DFT results

Al2Ir (P4/mmm) / DFT (PBE) / E_f -0.66 eV atom⁻¹
CeEu3O4 (Amm2), at 15 GPa / DFT (PBE) / V/N 17.8 Å3/atom
rock-salt InN (Fm-3m) / DFT (PBE) / V/N 13.0 Å3/atom [expt.: InN (P63mc): volume = 15.39 Å³/atom (diffraction)]
HfPtSe3Te (P3m1), -1% biaxial strain in the (0001) plane / PBE+D3(BJ) / a-axis length 3.753 Å / c-axis lattice parameter 11.50 Å / theoretical density 8.735 g/cm3 / ⟨dNN⟩ 2.624 Å / d_min(Te–first shell) 2.622 Å / distance from tellurium to the furthest atom in its first coordination sphere 2.622 Å